DFT results

r²SCAN0 predicts that a neutral vacancy on the nitrogen sublattice (V_N) (next to 3 Si) in rhombohedral Zr3Si3N8 (space group R3, #146) (28-atom supercell) (remark: doubtful: the k-mesh, or the interpolation on it, may be too coarse) has a calculated largest energy gap near the Fermi level of 1.911 eV, a total spin moment per cell of 0.499 μB and a max. atomic spin moment ms of 0.044 μB. r²SCAN gives neutral hydrogen in an interstitial position (H_i) in cubic In4P3Sb (space group P-43m, #215) (32-atom supercell) a calculated largest energy gap near the Fermi level of 0.364 eV and a calculated E_LUMO − E_HOMO of 0.000 eV. GGA-PBEsol gives a neutral silicon-on-tin antisite defect (Si_Sn) in monoclinic Sn2GeSiO8 (space group C2, #5) (24-atom supercell) a calculated largest energy gap near the Fermi level of 2.906 eV and a calculated E_LUMO − E_HOMO of 2.906 eV. GGA-PBEsol predicts that a tellurium substitutional on iodine (Te_I) in cubic Cu3AgI4 (space group P-43m, #215) (25% Te-doped) has a calculated largest energy gap near the Fermi level of 1.116 eV and a calculated E_LUMO − E_HOMO of 0.000 eV. PBE0@PBE gives an aluminum substitutional on gallium (Al_Ga) (site 3 of 3) in trigonal InGa3N4 (space group P3m1, #156) (1 out of 12) a calculated largest energy gap near the Fermi level of 2.451 eV and a calculated E_LUMO − E_HOMO of 2.451 eV. When InGa3N4 (alloy, P63mc) is measured, the band gap is 2.55 eV (film, 105 nm, 295 K, optical transmission). DFT-LDA predicts that a carbon substitutional on nitrogen (C_N) in beta-NbNO (25% C-doped) has a calculated largest energy gap near the Fermi level of 0.751 eV and a calculated E_LUMO − E_HOMO of 0.000 eV. In the lab, NbNO (P21/c) shows an optical gap of 2.1 eV (at an unstated temperature, on a film). r²SCAN gives a neutral vacancy on the hafnium sublattice (V_Hf) in orthorhombic HfTiO4 (hafnium titanate) (space group Pmc21, #26) (24-atom supercell) a calculated largest energy gap near the Fermi level of 1.690 eV and a calculated E_LUMO − E_HOMO of 1.446 eV. In experiments on HfTiO4 (orthorhombic, Pbcn), the optical gap is 3.42 eV (film, annealed, indirect allowed transition, XPS Hf:Ti 0.38:0.62, optical absorption). DFT-LDA predicts that monoclinic Cd3TeS2 (space group Cm, #8) has a calculated largest energy gap near the Fermi level of 0.819 eV and a calculated E_LUMO − E_HOMO of 0.819 eV. r²SCAN predicts that a neutral gallium-on-indium antisite defect (Ga_In) (site 2 of 2) in monoclinic In2GaAl2As5 (space group Cm, #8) (30-atom supercell) has a calculated largest energy gap near the Fermi level of 0.677 eV and a calculated E_LUMO − E_HOMO of 0.677 eV. HSE predicts that an antimony substitutional on selenium (Sb_Se) in hexagonal zinc selenide (+2% biaxial strain in the (0001) plane, 1/18 doping) has a calculated largest energy gap near the Fermi level of 1.520 eV, a calculated E_LUMO − E_HOMO of 0.302 eV, a total spin moment per cell of 1 μB and a max. atomic spin moment ms of 0.241 μB. In the lab, undoped ZnSe (wurtzite, P63mc) shows a band gap of 2.8 eV (0 K, direct). PBE0 predicts that a carbon substitutional on nitrogen (C_N) (site 5 of 6) in orthorhombic ScInN2 (space group Pmm2, #25) (8.33% C-doped) (remark: doubtful) has a calculated largest energy gap near the Fermi level of 1.549 eV, a total spin moment per cell of 0.500 μB and a max. atomic spin moment ms of 0.150 μB. GGA-PBE gives a lead substitutional on yttrium (Pb_Y) in orthorhombic YSc2N3 (space group Pmmm, #47) (1 out of 4) a calculated largest energy gap near the Fermi level of 0.382 eV and a calculated E_LUMO − E_HOMO of 0.000 eV. GGA-PBEsol predicts that a phosphorus substitutional on selenium (P_Se) (site 1 of 2) in tetragonal KNaLi2Se2 (space group P4mm, #99) (25% P-doped, under +1% (001) epitaxial strain) has a calculated largest energy gap near the Fermi level of 1.403 eV and a calculated E_LUMO − E_HOMO of 0.000 eV. HSE06@PBE predicts that an aluminum substitutional on gallium (Al_Ga) (site 1 of 4) in trigonal Ga4Se3S (space group P3m1, #156) (1 out of 16) has a calculated largest energy gap near the Fermi level of 1.750 eV and a calculated E_LUMO − E_HOMO of 1.750 eV. WC gives a bismuth substitutional on silicon (Bi_Si) in tetragonal SiC (silicon carbide) (space group I-4m2, #119) (+0.5% biaxial strain in the (001) plane, 1/16 doping) a calculated largest energy gap near the Fermi level of 1.282 eV and a calculated E_LUMO − E_HOMO of 0.000 eV. Measurements on undoped SiC (phase not stated) find a band gap of 3.26 eV. HSE06@PBE predicts that orthorhombic Ta3NbO10 (space group Amm2, #38) has a calculated largest energy gap near the Fermi level of 4.598 eV and a calculated E_LUMO − E_HOMO of 4.598 eV. HSEsol gives an oxygen substitutional on chlorine (O_Cl) in cubic K2PdCl6 (potassium hexachloropalladate(IV)) (space group Fm-3m, #225) (1 out of 24) (remark: doubtful) a calculated largest energy gap near the Fermi level of 2.046 eV, a total spin moment per cell of 1 μB and a max. atomic spin moment ms of 0.799 μB. GGA-PBEsol gives a neutral vacancy on the oxygen sublattice (V_O) (site 1 of 3) in orthorhombic GeSi3O8 (space group Cmmm, #65) (24-atom supercell) a calculated largest energy gap near the Fermi level of 2.750 eV and a calculated E_LUMO − E_HOMO of 2.750 eV. GGA-PBEsol gives a neutral Ge vacancy in Ge3Si3N8 (space group P-6) (28-atom cell) a calculated largest energy gap near the Fermi level of 2.423 eV and a calculated E_LUMO − E_HOMO of 0.000 eV. TPSS predicts that Pd substituting for Hf in anatase HfO2 (space group I41/amd) (1 in 10) has a calculated largest energy gap near the Fermi level of 2.261 eV and a calculated E_LUMO − E_HOMO of 1.796 eV. Experimentally, undoped HfO2 (monoclinic, P21/c) has a band gap of 5.7 eV. HSE predicts that orthorhombic Rb2MnS2 (space group Ibam, #72) has a calculated largest energy gap near the Fermi level of 2.801 eV, a calculated E_LUMO − E_HOMO of 2.801 eV and a max. atomic spin moment ms of 4.431 μB. GGA-PBEsol gives a neutral Sn-on-Se antisite (site 3 of 4) in a sheet of Sn2GeS2Se4 (27-atom cell) a calculated largest energy gap near the Fermi level of 0.380 eV and a calculated E_LUMO − E_HOMO of 0.042 eV. r²SCAN gives a sheet of In2Ga4SeS5 a calculated largest energy gap near the Fermi level of 2.252 eV and a calculated E_LUMO − E_HOMO of 2.252 eV. HSE06@PBE predicts that N substituting for O (site 1 of 5) in TaNbO5 (space group Pmc21) (10% N) (remark: doubtful) has a calculated largest energy gap near the Fermi level of 1.457 eV. PBE0@PBE gives a neutral hafnium-on-zirconium antisite defect (Hf_Zr) in tetragonal HfZrO4 (HZO) (space group P-4m2, #115) (24-atom supercell) a calculated largest energy gap near the Fermi level of 7.036 eV and a calculated E_LUMO − E_HOMO of 7.036 eV. PBEsol0 gives a neutral nitrogen self-interstitial (N_i) in monoclinic GeSi2N4 (space group Cc, #9) (28-atom supercell) (remark: doubtful) a calculated largest energy gap near the Fermi level of 2.888 eV. AM05 predicts that a neutral vacancy on the gallium sublattice (V_Ga) (site 2 of 3) in rhombohedral Ga3AlO6 (space group R3, #146) (40-atom supercell) has a calculated largest energy gap near the Fermi level of 3.135 eV and a calculated E_LUMO − E_HOMO of 0.000 eV. Experiment gives Al0.5Ga1.5O3 (alloy, monoclinic beta, C2/m) a band gap of 5.15 eV (film, XPS energy loss onset). DFT-LDA predicts that tetragonal In2AlP3 (space group I-4m2, #119) has a calculated largest energy gap near the Fermi level of 1.302 eV and a calculated E_LUMO − E_HOMO of 1.302 eV. GGA-PBEsol predicts that neutral lithium in an interstitial position (Li_i) in monoclinic Pb7S2Te5 (space group C2/m, #12) (42-atom supercell) has a calculated largest energy gap near the Fermi level of 0.465 eV and a calculated E_LUMO − E_HOMO of 0.000 eV. DFT-LDA gives rhombohedral InGaSeTe (space group R3m, #160) (ε_biaxial = -2.4%, strain plane (0001) in the ordered-cell basis) a calculated largest energy gap near the Fermi level of 0.591 eV and a calculated E_LUMO − E_HOMO of 0.591 eV. PBE+D3 gives Sb substituting for Se in SnSSe (space group P21/m) (1 in 8) a calculated largest energy gap near the Fermi level of 0.275 eV and a calculated E_LUMO − E_HOMO of 0.000 eV. As measured, SnSSe (alloy, P-3m1) has a band gap of 1.59 eV (nanostructure, diffuse reflectance). HSE06@PBE gives P substituting for O in Ge2N2O (space group Cm) (1 in 6) (remark: doubtful) a calculated largest energy gap near the Fermi level of 2.083 eV.